At the r²SCAN level, a (001)-oriented AuBiO₂ surface (space group P2₁/m) (film thickness 11.8 Å) shows an ionisation energy of 4.91 eV. At the r2SCAN+D3(BJ)-ATM level, a (101)-oriented ThNCl surface (space group P4/nmm) (film thickness 10.5 Å) shows an ionisation energy of 4.50 eV. According to HSE, a (100)-oriented ZrS₂ surface (space group P2₁/m) (film thickness 14.4 Å) has an ionisation energy of 6.59 eV. In experiments on ZrS2 (P-3m1), the ionisation energy is 6.9 eV (single crystal, (001) face, photoemission threshold). At the r²SCAN level, the (010) surface of ZnGaNO (space group Pmc21) (16.7 Å film) shows an ionisation energy of 5.97 eV. According to HISS, the (100) surface of FeCoHfSi2 (space group I-4m2) (3.8 Å film) has an ionisation energy of 4.57 eV. At the HSE level, the (100) surface of CdHg4SSe4 (space group I-4m2) (4.3 Å film) shows an ionisation energy of 5.96 eV. According to vdW-DF2, a (010)-oriented In₃Al₂P₃Sb₂ surface (space group Cm) (film thickness 4.2 Å) has an ionisation energy of 5.55 eV. At the HSE03 level, a (101̄0) thin film of Rb₂LiCrI₆ (~14 Å thick, indexed on the ordered crystal's axes) shows an ionisation energy of 5.67 eV. According to SCAN+rVV10, a (001)-oriented KGaSe₂ surface (space group C2/c) (film thickness 16.1 Å) has an ionisation energy of 5.58 eV. At the HSE level, the (010) surface of In5N2As2Sb (space group Cm) (8.0 Å film) shows an ionisation energy of 5.21 eV. According to HSE, a (100)-oriented BaAgBi surface (space group P4/nmm) (film thickness 10.0 Å) has an ionisation energy of 3.24 eV. According to GGA-PBEsol, a (010)-oriented NiV₂O₆ surface (space group Amm2) (film thickness 5.3 Å) has an ionisation energy of 7.15 eV. At the HSE level, an atomically thin sheet of V₂Se₃ (remark: doubtful: the k-points may have missed a band edge, or a crossing of bands) shows an ionisation energy of 5.21 eV. According to MS2, a (100)-oriented PbCd₄Te₅ surface (space group Imm2) (film thickness 9.2 Å) has an ionisation energy of 5.10 eV. At the DFT-LDA level, a (100)-oriented Ag₂GeSTe₂ surface (space group Cmc2₁) (film thickness 6.5 Å) shows an ionisation energy of 5.28 eV. At the HSE level, a (101)-oriented Cu₂ZrF₈ surface (space group I422) (film thickness 9.4 Å) shows an ionisation energy of 10.58 eV. According to GGA-PBEsol, the (001) surface of SC16 GaAs (space group Pa-3) (10.4 Å film) has an ionisation energy of 4.75 eV. Measurements on GaAs (F-43m) find an ionisation energy of 5.68 eV ((001) face, 4x6 reconstruction, work function plus Fermi level position). According to GGA-PBEsol, a (101)-oriented ZnAl₂Se₄ surface (space group I4̄2m) (film thickness 4.9 Å) has an ionisation energy of 6.16 eV. According to HSE06@PBE, the (100) surface of Pb4S2SeTe (space group C2/m) (21.1 Å film) has an ionisation energy of 5.36 eV. At the r2SCAN+rVV10 level, an atomically thin sheet of WMoS₃Se (space group Pmn2₁) (3-layer) (remark: doubtful) shows an ionisation energy of 5.88 eV. According to HSE12s, an atomically thin sheet of TaSe₂H (space group R3m) (layer number N = 1) has an ionisation energy of 6.70 eV. At the PBEsol+D3(BJ) level, a (010)-oriented Cs₂Li₃Br₅ surface (space group C2/m) (film thickness 6.5 Å) shows an ionisation energy of 5.62 eV. According to HSE12s, the (11-20) surface of Ca2Au2PSb (space group P3m1) (4.4 Å film) (remark: doubtful: this k-mesh is coarse for a metal) has an ionisation energy of 3.86 eV. At the r2SCAN+D3(BJ) level, a (100)-oriented Ra₂GeO₄ surface (space group I4/mmm) (film thickness 10.1 Å) shows an ionisation energy of 3.25 eV. According to HSEsol, an atomically thin sheet of Bi₄Sb₂Se₄Te₅ (space group Cm) (layer number N = 1) (remark: doubtful) has an ionisation energy of 5.61 eV. According to HLE17, an atomically thin sheet of Na₂PtI₆ (space group R3̄) (2-layer) has an ionisation energy of 7.71 eV. At the PBEsol+D3(BJ) level, a (112̄0)-oriented InAlPSb surface (space group P3m1) (film thickness 4.2 Å) shows an ionisation energy of 5.24 eV. According to TM, a (010)-oriented SrBiO₂Cl surface (space group P2₁/m) (film thickness 8.4 Å) has an ionisation energy of 5.52 eV. According to HSE, the (100) surface of LiSbS (space group P21/m) (8.8 Å film) has an ionisation energy of 4.92 eV. According to GGA-PBEsol, the (001) surface of NaH (space group Fm-3m) (7.2 Å film) has an ionisation energy of 4.11 eV. According to HSEsol+SOC, the (010) surface of LiLa2SbO6 (space group P21/c) (11.5 Å film) has an ionisation energy of 6.70 eV. According to HSE12, the (010) surface of Cs2CaCd2S4 (space group C2/m) (8.4 Å film) has an ionisation energy of 4.96 eV.